Crystal & Symmetry & System & experiment & Method & Result \\
\hline
PtPd$_2$ & P-3m1, No. 164 & +3% (0001) biaxial strain & - & EAM (force field) & lowest optical phonon frequency at Γ (imaginary shown as negative) 69.47 1/cm \\
1T-HfS2 & P-3m1 & - & - & PET-OMat-S+D3(BJ) (machine-learned potential) & lowest optical phonon frequency at Γ (imaginary shown as negative) 141.0 1/cm \\
rock-salt zirconium nitride & Fm-3m, No. 225 & applied [001]–[110] shear of +2.25% & - & GGA-PBEsol & lowest optical phonon frequency at Γ (imaginary shown as negative) 497.7 1/cm \\
BaLaPd$_2$Sb$_2$ & P-3m1, No. 164 & - & - & GGA-PBEsol & lowest optical phonon frequency at Γ (imaginary shown as negative) 34.24 1/cm \\
SrLi2PtPb & I4mm & - & - & MACE-MPA-0 (machine-learned potential) & lowest optical phonon frequency at Γ (imaginary shown as negative) 56.16 1/cm \\
Li$_2$TlAsBr$_6$ & R-3, No. 148 & - & - & GGA-PBEsol & lowest optical phonon frequency at Γ (imaginary shown as negative) 33.34 1/cm; average high-frequency dielectric constant 4.649; orientationally averaged refractive index in the long-wavelength limit 2.156 \\
TiRhCo2 & I4/mmm & at 4.5 GPa & - & HSE & lowest optical phonon frequency at Γ (imaginary shown as negative) 95.94 1/cm \\
InAl3AsSb3 & Cm & - & - & SevenNet-0 (machine-learned potential) & lowest optical phonon frequency at Γ (imaginary shown as negative) 47.82 1/cm \\
Sr2PbO4-type cadmium stannate & - & +2.4% biaxial strain parallel to (100), zero out-of-plane strain & - & MACE-MPA-0 (machine-learned potential) & lowest optical phonon frequency at Γ (imaginary shown as negative) 56.47 1/cm \\
TiPt$_6$Pd & P4/mmm, No. 123 & -1% (001) biaxial strain & - & GGA-PBEsol & lowest optical phonon frequency at Γ (imaginary shown as negative) 86.51 1/cm \\
V$_2$S$_3$ (vanadium(III) sulfide) & R-3c, No. 167 & - & - & r²SCAN & lowest optical phonon frequency at Γ (imaginary shown as negative) 112.4 1/cm \\
Ni$_3$In$_2$Se$_2$ & R-3m, No. 166 & - & - & GGA-PBEsol & lowest optical phonon frequency at Γ (imaginary shown as negative) 78.63 1/cm \\
RbGaF$_4$ & P4/mmm, No. 123 & - & - & PET-MAD-S 1.6 (machine-learned potential) & lowest optical phonon frequency at Γ (imaginary shown as negative) 65.44 1/cm \\
Mg$_2$GeO$_4$ (magnesium orthogermanate) & Imma, No. 74 & - & - & PET-OMat-S (machine-learned potential) & lowest optical phonon frequency at Γ (imaginary shown as negative) 141.1 1/cm; average lattice thermal conductivity at 300 K 14.93 W m⁻¹ K⁻¹; mean phonon thermal conductivity κ$_{ph}$ at 300 K, excluding phonon-isotope scattering 15.26 W m⁻¹ K⁻¹ \\
Cd3Ga2 & P-3m1 & on the lattice of Ag3Ga2 & - & r²SCAN & lowest optical phonon frequency at Γ (imaginary shown as negative) 40.71 1/cm \\
Rb$_5$CuSbAs & R3m, No. 160 & fixed Cs$_5$CuSbAs cell & - & r²SCAN & lowest optical phonon frequency at Γ (imaginary shown as negative) 25.23 1/cm \\
Hf3S & R-3c & on the lattice of Ti3S & - & GGA-PBEsol & lowest optical phonon frequency at Γ (imaginary shown as negative) 36.64 1/cm \\
Pd$_5$Sn & C2/m, No. 12 & -3% (010) biaxial strain & - & GGA-PBEsol & lowest optical phonon frequency at Γ (imaginary shown as negative) 92.55 1/cm \\
alpha-germanium nitride & - & +3.6% biaxial strain parallel to (11-20), zero out-of-plane strain & unstrained Ge3N4 (Fd-3m): refractive index = 2.4 (Brillouin scattering combined with laser ultrasonics) & r²SCAN & lowest optical phonon frequency at Γ (imaginary shown as negative) 123.4 1/cm; average high-frequency dielectric constant 5.123; orientationally averaged refractive index in the long-wavelength limit 2.263 \\
ordered NaMgAs$_{0.5}$Sb$_{0.5}$ & P4mm, No. 99 & - & - & N12 & lowest optical phonon frequency at Γ (imaginary shown as negative) 93.62 1/cm \\
CsCuF$_5$ & C2/m, No. 12 & fixed CsAgF$_5$ cell & - & PET-MAD-S 1.6 (machine-learned potential) & lowest optical phonon frequency at Γ (imaginary shown as negative) 55.50 1/cm \\
CdHg$_5$Se$_3$Te$_3$ & P3m1, No. 156 & - & - & r²SCAN & lowest optical phonon frequency at Γ (imaginary shown as negative) 14.30 1/cm \\
CuSn$_4$ & Ccce, No. 68 & - & - & GGA-PBEsol & lowest optical phonon frequency at Γ (imaginary shown as negative) 35.15 1/cm \\
wurtzite beryllium oxide & - & - & thermal conductivity = 2.1 W/(cm K) (ceramic, 98% BeO), thermal conductivity = 370 W/(m K) (bromellite, in the basal plane), thermal conductivity = 270 W/(m K) (substrate ceramic) & r²SCAN & lowest optical phonon frequency at Γ (imaginary shown as negative) 338.3 1/cm; average lattice thermal conductivity at 300 K 353.9 W m⁻¹ K⁻¹; basal-plane (⊥ c) lattice thermal conductivity at T = 300 K 356.8 W m⁻¹ K⁻¹; κ$_L$ along the c axis at 300 K 348.3 W m⁻¹ K⁻¹; mean phonon thermal conductivity κ$_{ph}$ at 300 K, excluding phonon-isotope scattering 362.1 W m⁻¹ K⁻¹ \\
BaSe2S & P-421m & -3% uniaxial strain along [100] & - & PET-OMat-S (machine-learned potential) & lowest optical phonon frequency at Γ (imaginary shown as negative) 52.31 1/cm \\
Sc$_2$AlN$_3$ & P-3m1, No. 164 & +0.8% (0001) biaxial strain & - & r²SCAN & lowest optical phonon frequency at Γ (imaginary shown as negative) 183.3 1/cm; average lattice thermal conductivity at 300 K 18.19 W m⁻¹ K⁻¹; basal-plane (⊥ c) lattice thermal conductivity at T = 300 K 17.83 W m⁻¹ K⁻¹; κ$_L$ along the c axis at 300 K 18.90 W m⁻¹ K⁻¹; mean phonon thermal conductivity κ$_{ph}$ at 300 K, excluding phonon-isotope scattering 18.19 W m⁻¹ K⁻¹ \\
B8 aluminum arsenide & - & +1.2% (0001) biaxial strain & - & HSE & lowest optical phonon frequency at Γ (imaginary shown as negative) 155.7 1/cm \\
ZnRh$_2$Ga & Fm-3m, No. 225 & - & - & AM05 & lowest optical phonon frequency at Γ (imaginary shown as negative) 190.3 1/cm \\
D0a TiCu$_3$ & - & uniaxial strain ε = -3% along [010] & - & PET-OMAD-S (machine-learned potential) & lowest optical phonon frequency at Γ (imaginary shown as negative) 114.0 1/cm \\
Ti2NbIr & P42/mmc & - & - & GGA-PBEsol & lowest optical phonon frequency at Γ (imaginary shown as negative) 118.3 1/cm; e-ph resistivity at 300 K (I ∥ ab) 49.99 μΩ-cm; phonon contribution to the c-axis resistivity at 300 K 58.57 μΩ-cm; λ 0.730; 300 K electron mean free path 2.226 nm \\
LaLuS2 & R-3m & - & - & SevenNet-l3i5 (machine-learned potential) & lowest optical phonon frequency at Γ (imaginary shown as negative) 86.41 1/cm \\
anatase titanium dioxide & I4$_1$/amd, No. 141 & applied [100]–[001] shear of +4.5% & - & r²SCAN & lowest optical phonon frequency at Γ (imaginary shown as negative) 137.1 1/cm \\